Formula & Symmetry & System & Theory & Remark & Result & measured \\
\hline
Zr$_4$Si$_2$CN & #164 & biaxial ε$_∥$ = -1.5%, (0001) plane & LDA & - & density of states within about 0.2 eV of the Fermi level 0.331 states/eV per atom; energy relative to the unstrained cell 6.015 meV/atom; mean in-plane stress, positive in tension -4.367 GPa & - \\
CuRhYSi$_2$ & #119 & in the unit cell of YAuCuSi$_2$ & r2SCAN & - & density of states within about 0.2 eV of the Fermi level 0.589 states/eV per atom; Drude plasma energy (mean over directions) 4.765 eV; Drude plasma energy (in the basal plane) 4.157 eV; Drude plasma energy (along c) 5.792 eV; resistivity times mean free path, ρλ (mean over directions) 11.35 10⁻¹⁶ Ω m²; resistivity times mean free path, ρλ (in the basal plane) 14.29 10⁻¹⁶ Ω m² & - \\
AlTl$_4$AgSe$_8$ & #111 & - & optB88-vdW & without LO-TO splitting & top optical phonon 340 cm-1 & - \\
In$_3$BN$_2$As$_2$ & #8 & - & PET-MAD-S 1.6 (machine-learned potential) & - & bulk modulus 89 GPa & - \\
Ti4MoCu3 & P4mm & - & SevenNet-0 (machine-learned potential) & - & energy of formation -0.10 eV/atom & - \\
Zn$_2$AgLu & #166 & in the unit cell of LaAgZn$_2$ & PBEsol & - & density of states within about 0.2 eV of the Fermi level 0.693 states/eV per atom; mean Fermi velocity 5.643 10⁵ m/s; Drude plasma energy (mean over directions) 5.842 eV; Drude plasma energy (in the basal plane) 6.304 eV; Drude plasma energy (along c) 4.784 eV; resistivity times mean free path, ρλ (mean over directions) 9.906 10⁻¹⁶ Ω m² & - \\
PdRuSi & #129 & - & PBEsol+DMFT & - & largest lasting moment of a d shell in the paramagnet 0.212 μB; largest instantaneous moment of a d shell 1.467 μB; mass enhancement of the quasiparticles 1.215 & - \\
Pd$_2$YP$_2$ & #123 & - & r2SCAN & - & density 7.282 g/cm³; mean distance to the nearest neighbour 2.481 Å; lattice constant a 4.012 Å; lattice constant c 5.153 Å; mean distance from the Y site to its 16 nearest neighbours 3.153 Å & - \\
K$_3$F$_2$Br & #71 & under uniaxial strain of +3% in the [100] direction & r2SCAN & - & longest distance from Br to its first shell of neighbours 3.527 Å; mean transverse strain -0.802 % & - \\
orthorhombic SnCd$_2$O$_4$ & - & biaxial ε$_∥$ = +1.2%, (100) plane & HSE06 & - & volume 12.8 Å³/atom & unstrained SnCd2O4 (Pbam): volume = 12.51 Å³/atom (diffraction) \\
bct Si & #139 & - & GW (G₀W₀@r2SCAN) & - & calculated band gap 0.82 eV & Si (diamond cubic, Fd-3m): band gap = 1.1 eV \\
wurtzite CdSe & P63mc & -1% biaxial strain in the (0001) plane & optB86b-vdW & - & volume 28.7 Å³/atom & unstrained CdSe (P63mc): volume = 28.05 Å³/atom (diffraction) \\
Sc$_2$AgLiTe$_4$ & #82 & - & r2SCAN & - & mean electron mass 1.27 m_e & - \\
SrRa$_3$O$_4$ & #65 & - & PBEsol & - & energy of formation -2.43 eV/atom & - \\
AgLaTe$_2$ & #113 & - & MACE-MPA-0+D3(BJ) (machine-learned potential) & - & elastic constant C44 13.68 GPa; highest zone-centre vibration of the computed cell 155.6 cm⁻¹; Poisson's ratio (Hill average) 0.298; longitudinal speed of sound in a polycrystal 2.855 km/s; transverse speed of sound in a polycrystal 1.533 km/s; elastic Debye temperature 161.3 K & - \\
Ga$_4$BAs$_5$ & #119 & under uniaxial strain of +2% in the [100] direction & CHGNet 0.3.0 (machine-learned potential) & without LO-TO splitting & top optical phonon 341 cm-1 & - \\
Cu2B2S3Se & C2 & - & PBEsol & - & hole mass (harmonic mean over directions) 0.442 m_e; shear modulus (Hill average) 63.24 GPa; Young's modulus (Hill average) 161.6 GPa; Poisson's ratio (Hill average) 0.277; longitudinal speed of sound in a polycrystal 6.632 km/s & - \\
ordered Ba$_{0.5}$Sr$_{0.5}$WO$_4$ & #119 & - & PET-MAD-S 1.6 (machine-learned potential) & - & bulk modulus 62 GPa & - \\
Sr$_2$Ba$_4$Te$_3$S$_3$ & #8 & - & LDA & doubtful & mean electron mass 0.42 m_e & - \\
Na$_5$HBr$_3$F & #8 & - & SevenNet-l3i5 (machine-learned potential) & - & energy of formation -1.50 eV/atom & - \\
GaGe2P & I-42d & - & N12 & - & volume 21.5 Å³/atom & - \\
In$_6$TeS$_{12}$ & #148 & - & r2SCAN & doubtful: it relaxed to a cell whose proportions differ from the given one's by over 8%; without LO-TO splitting & top optical phonon 326 cm-1 & - \\
Sc2Ni3Rh3B4 & Cmmm & - & HISS & - & volume 11.3 Å³/atom & - \\
MgSn5 & R32 & - & HSE06 & - & calculated band gap 0.00 eV & - \\